Computed values

tetragonal Mg3AlN3 [P4/mmm]
functional: HISS
DOS within ~0.2 eV of E_F: 0.153 states/eV per atom
second-order elastic constant C11: 239.7 GPa
second-order elastic constant C12: 39.41 GPa
second-order elastic constant C13: 48.80 GPa
second-order elastic constant C33: 294.6 GPa
second-order elastic constant C44: -77.90 GPa

tetragonal PdNi2Al [P4/mmm]
functional: LDA
DOS within ~0.2 eV of E_F: 1.101 states/eV per atom
average v_F: 2.336 10⁵ m/s
spin polarization ratio near the Fermi energy: -14.24 %
maximum local spin moment: 0.147 μB

Mg2PtAl [P63/mmc]
functional: r²SCAN
DOS within ~0.2 eV of E_F: 0.272 states/eV per atom

CsSrP [R-3m]
functional: PBEsol
DOS within ~0.2 eV of E_F: 0.413 states/eV per atom
G_H: 7.50 GPa
VRH Young's modulus: 20.22 GPa
second-order elastic constant C11: 33.63 GPa
second-order elastic constant C12: 11.07 GPa
second-order elastic constant C13: 17.83 GPa

orthorhombic ordered ScSi0.5Ge0.5 [Amm2], +3.38% [010]/[001] shear strain
functional: r²SCAN
DOS within ~0.2 eV of E_F: 0.475 states/eV per atom
average v_F: 4.679 10⁵ m/s
strain energy: 4.245 meV/atom
shear stress: 2.151 GPa

trigonal Ga3NPSb [P3m1], +1.5% [0001]/[11-20] shear strain
functional: HSE06
DOS within ~0.2 eV of E_F: 0.080 states/eV per atom
strain energy: 0.516 meV/atom
shear stress: 0.558 GPa

tetragonal FeCo2AlC [P4/mmm], under biaxial strain of -2% in the (100) plane
functional: r²SCAN
DOS within ~0.2 eV of E_F: 0.396 states/eV per atom
spin polarization ratio near the Fermi energy: -10.71 %
maximum local spin moment: 1.973 μB
strain energy: 12.86 meV/atom
average of the two in-plane principal stresses (tension taken as positive): -10.35 GPa

LuCoC2 [Amm2], +0.75% shear strain between [001] and [010]
functional: r²SCAN+SOC
DOS within ~0.2 eV of E_F: 0.359 states/eV per atom
strain energy: 0.297 meV/atom
shear stress: 1.133 GPa

orthorhombic TaWNb2C4 [Pmm2]
functional: PBEsol
DOS within ~0.2 eV of E_F: 0.635 states/eV per atom
G_H: 163.4 GPa
VRH Young's modulus: 418.7 GPa
ν_H: 0.281
longitudinal acoustic velocity (polycrystalline average): 6.908 km/s
speed of sound (shear waves, polycrystal): 3.812 km/s

cubic Ti3AlC [Pm-3m], under biaxial strain of -1.2% in the (001) plane
functional: HSE03
DOS within ~0.2 eV of E_F: 0.471 states/eV per atom
strain energy: 5.237 meV/atom
average of the two in-plane principal stresses (tension taken as positive): -5.038 GPa

trigonal AuB [P-3m1]
functional: PBEsol
DOS within ~0.2 eV of E_F: 0.366 states/eV per atom
average v_F: 7.605 10⁵ m/s
polarization-averaged intraband plasma energy: 7.570 eV
ab-plane unscreened plasma frequency: 7.571 eV
c-axis Drude plasma frequency: 7.568 eV
product of resistivity and electron mean free path, averaged over directions: 7.835 10⁻¹⁶ Ω m²

tetragonal MgCuZnCdSe4 [I-4], at p = 4 GPa
functional: r²SCAN
DOS within ~0.2 eV of E_F: 0.624 states/eV per atom

trigonal BaPdBiO6 [P312]
functional: PBEsol
DOS within ~0.2 eV of E_F: 0.960 states/eV per atom
G_H: 29.07 GPa
VRH Young's modulus: 78.17 GPa
second-order elastic constant C11: 154.3 GPa
second-order elastic constant C12: 95.18 GPa
second-order elastic constant C13: 53.76 GPa

trigonal Co2In3 [P-3m1]
functional: r²SCAN+SOC
DOS within ~0.2 eV of E_F: 0.590 states/eV per atom
maximum local spin moment: 1.177 μB
maximum absolute local orbital moment: 0.077 μB

tetragonal Ta5Ru [P4/mmm]
functional: HSE03
DOS within ~0.2 eV of E_F: 0.612 states/eV per atom

monoclinic SbAlPAs [Cc], constrained to the TlAlPAs lattice
functional: r²SCAN
DOS within ~0.2 eV of E_F: 0.252 states/eV per atom

YNi2 [Fd-3m]
functional: HSE06
DOS within ~0.2 eV of E_F: 0.296 states/eV per atom

monoclinic ordered PbSi0.5Ge1.5 [Cm]
functional: LDA
DOS within ~0.2 eV of E_F: 0.062 states/eV per atom

rhombohedral SnGe2C [R3m], under biaxial strain of +1% in the (0001) plane
functional: HSE06
DOS within ~0.2 eV of E_F: 0.022 states/eV per atom

orthorhombic MgAg3 [Pmmm]
functional: HSE06
DOS within ~0.2 eV of E_F: 0.244 states/eV per atom
average v_F: 12.07 10⁵ m/s

tetragonal Mg6LaHf [P4/mmm]
functional: LDA+SOC
DOS within ~0.2 eV of E_F: 0.548 states/eV per atom

BaCaPdCd [R3m]
functional: HSE06
DOS within ~0.2 eV of E_F: 0.574 states/eV per atom
average v_F: 4.726 10⁵ m/s
second-order elastic constant C11: 36.48 GPa
second-order elastic constant C12: 37.08 GPa
second-order elastic constant C13: 14.28 GPa
second-order elastic constant C33: 26.10 GPa

hexagonal Mg5Zn [P-6m2]
functional: HSE06
DOS within ~0.2 eV of E_F: 0.316 states/eV per atom

tetragonal WMo2Ta [P4/mmm], constrained to the WMo2Cr lattice
functional: SCAN
DOS within ~0.2 eV of E_F: 0.413 states/eV per atom
average v_F: 8.354 10⁵ m/s

body-centered cubic elemental tantalum, +4.5% [110]/[001] shear strain
functional: PBEsol
DOS within ~0.2 eV of E_F: 1.362 states/eV per atom
average v_F: 5.916 10⁵ m/s
polarization-averaged intraband plasma energy: 9.092 eV
product of resistivity and electron mean free path, averaged over directions: 4.089 10⁻¹⁶ Ω m²
shear stress: 3.623 GPa
observed: unstrained Ta (Im-3m): plasma energy = 7.2 eV (295 K, Drude fit)

cubic ScTiCo4 [F-43m], constrained to the ScHfCo4 lattice
functional: r²SCAN
remark: doubtful
DOS within ~0.2 eV of E_F: 0.868 states/eV per atom
spin polarization ratio near the Fermi energy: -30.29 %
maximum local spin moment: 1.512 μB

orthorhombic ordered Ba0.5Ca0.5PdAl2 [Amm2]
functional: rVV10
DOS within ~0.2 eV of E_F: 0.414 states/eV per atom

CrPb4 [Im-3m]
functional: AM05
remark: not the ground state
DOS within ~0.2 eV of E_F: 0.631 states/eV per atom
spin polarization ratio near the Fermi energy: 51.77 %
maximum local spin moment: 3.180 μB

cubic gallium(II) oxide (GaO) [F-43m]
functional: GAM
DOS within ~0.2 eV of E_F: 0.333 states/eV per atom
average v_F: 6.332 10⁵ m/s
relative energy vs. the Immm polymorph: 474.1 meV/atom

Ir3Zn [I4/mmm]
functional: r²SCAN+SOC
DOS within ~0.2 eV of E_F: 0.547 states/eV per atom
average v_F: 4.281 10⁵ m/s

hexagonal La2Ni2I [P-6m2]
functional: HSE06
DOS within ~0.2 eV of E_F: 0.525 states/eV per atom

cubic Y3AlN [Pm-3m], under biaxial strain of +1.6% in the (111) plane
functional: PBEsol
DOS within ~0.2 eV of E_F: 0.395 states/eV per atom
polarization-averaged intraband plasma energy: 3.150 eV
ab-plane unscreened plasma frequency: 3.150 eV
c-axis Drude plasma frequency: 3.150 eV
product of resistivity and electron mean free path, averaged over directions: 22.68 10⁻¹⁶ Ω m²
in-plane ρλ product: 22.55 10⁻¹⁶ Ω m²